HfZrC2 (P4/mmm) (on the lattice of HfTiC2) was studied in DFT-r2SCAN, where its bulk modulus B equals 367 GPa. Y2Fe17C2 (C2/m) was studied in DFT-PBE, where its largest on-site spin moment equals 2.610 μB. Within DFT-PBEsol, Zn2HfSnO6 (R3) (+2.4% biaxial strain in the (11-20) plane, other dimensions held) is found to have an avg. NN distance r_NN of 1.995 Å, a shortest bond length from O to its first coordination sphere of 1.966 Å and a longest center-to-vertex distance in the O coordination polyhedron of 2.502 Å. A two-dimensional crystal of W₃MoS₈ was studied in HSE06@PBE, where its electron affinity (EA) equals 3.53 eV. BiFeTe3 (Pm-3m) was studied in DFT-PBE, where its electronic density of states near the Fermi level (within about 0.2 eV) equals 1.017 states/eV per atom, its spin polarisation in the vicinity of the Fermi level equals -30.81 % and its largest on-site spin moment equals 2.303 μB. TaPt₃ (Pmmn) (under biaxial strain of -3% in the (001) plane) was studied in PET-OMat-S (machine-learned potential), where its average volume per atom equals 15.4 Å³/atom. Measurements on unstrained TaPt3 (Pmmn) find a volume of 15.39 Å³/atom (diffraction). Within DFT (LDA), wolframite-type GaTaO₄ (remark: doubtful) is found to have a hole effective mass (harmonic mean over directions) of 1.299 m₀. AlIn₃N₄ (Pm3̄m) was studied in DFT-PBE, where its Hill shear modulus equals 108.2 GPa, its aggregate Young's modulus Y (VRH) equals 269.2 GPa, its single-crystal elastic constant C11 equals 274.1 GPa, its single-crystal elastic constant C12 equals 126.3 GPa and its single-crystal elastic constant C44 equals 139.6 GPa. RbLaAsCl (R3m) was studied in PBE0@PBE, where its calculated band gap equals 3.34 eV. MgCuTe2 (P3m1) was studied in DFT-PBEsol, where its electronic density of states near the Fermi level (within about 0.4 eV) equals 0.536 states/eV per atom. Within TPSS, NbTa₅IrPt (Pmm2) (remark: doubtful: it includes the strain energy of another functional's geometry) is found to have a heat of formation of -0.42 eV atom⁻¹. La₄Al₃FeO₁₂ (Im3̄m) (under biaxial strain of +1.2% in the (001) plane) was studied in DFT-PBEsol, where its total magnetic moment per atom equals 0.25 μB/atom. Ni₈GeSi₇ (Cm) was studied in DFT-r2SCAN, where its average volume per atom equals 12.1 Å³/atom. Mg₃ZnO₄ (R3̄m) was studied in DFT-r2SCAN, where its calculated direct band gap equals 4.140 eV. Cs2Fe2Ta4O13 (C2/m) was studied in PBE+U, where its average volume per atom equals 15.3 Å³/atom. CdAg (Pm-3m) was studied in optB88-vdW, where its bulk modulus B equals 73 GPa.